Simulation summary

monoclinic NbSrP₂O₈ [#12] by HSE06 => theoretical bandgap energy 0.0 eV
rhombohedral ordered W₁.₅Mo₁.₅Sn₀.₅Ge₀.₅ [#146] by PET-MAD-S 1.6 (machine-learned potential) => lowest zone-center optical phonon frequency (negative if imaginary) 101.1 cm^-1
MgZn3Te4 [P3m1] by BLYP => cell volume per atom 33 Å³ per atom
tetragonal Tl₂SbBi [#122] by r²SCAN => density 7.811 g/cc, average distance from each atom to its closest neighbor 2.927 Å, lattice parameter along the a axis 6.807 Å, lattice constant c 13.57 Å, average of the 4 shortest interatomic distances from the Tl site 2.945 Å
monoclinic Ni₅V [#12], [001] axis strained uniaxially by +1% by r2SCAN+rVV10 => cell volume per atom 11 Å³ per atom
CsInBr3 [Imm2], -1.5% biaxial strain in the (001) plane by r²SCAN (remark: without LO-TO splitting) => top zone-centre optical mode 232 cm^-1
Ta2Se3 [P21/m], +1.2% biaxial strain in the (100) plane by r2SCAN+SOC => density of electronic states g(E) within roughly 0.2 eV on either side of the Fermi level 0.384 states/eV per atom
rhombohedral Sb₂Se₂Te [#166] by rVV10 => cell volume per atom 30 Å³ per atom; vs observed: Sb2Se2Te (R3m): volume 28.79 Å³/atom (diffraction)